Simulation summary

Compound & Space group & System & Method & Calculated energy band gap [eV] & experimental value \\
\hline
BaSrZrNbO6 & F-43m & - & LAK & 0.0 & - \\
rutile GeO2 & P42/mnm & +1% biaxial strain in the (001) plane, other dimensions held & PBEsol & 1.4 & unstrained GeO2 (rutile, P42/mnm): band gap = 4.68 eV \\
SnTiBa2O6 & P4/mmm & - & SCAN & 2.9 & - \\
rutile TiO2 & - & (110)-plane biaxial strain: +3%, cell clamped out of plane & HSE06 & 3.3 & unstrained TiO2 (rutile, P42/mnm): band gap = 3.05 eV (298 K) \\
In2Sc2YN5 & Cmcm & - & HSE06 & 1.7 & - \\
gamma-Zn3P2O8 & - & - & PBE+D3(BJ) & 3.7 & - \\
ZnTe & F-43m & - & GW (G0W0 from PBE) & 1.9 & band gap = 2.25 eV (zinc blende) \\
HfZrSiO6 & P2221 & P2221 ordered phase, 0% dissimilar pairs & HSE06 & 6.3 & - \\
B4 MgO & - & biaxially strained by +2.25% in the (0001) plane & PBE & 3.2 & unstrained MgO (rock salt, Fm-3m): band gap = 7.83 eV \\
BiCuSCl2 & Cmcm & - & HSE06 & 1.6 & band gap = 1.25 eV (orthorhombic Cmcm, powder, UV-vis-NIR diffuse reflectance) \\
TiLa4CAs4 & P-6m2 & pressure: 6 GPa & PBE & 0.0 & - \\
BiSbTe3 & R3m & pressure: 6 GPa & r2SCAN & 0.0 & - \\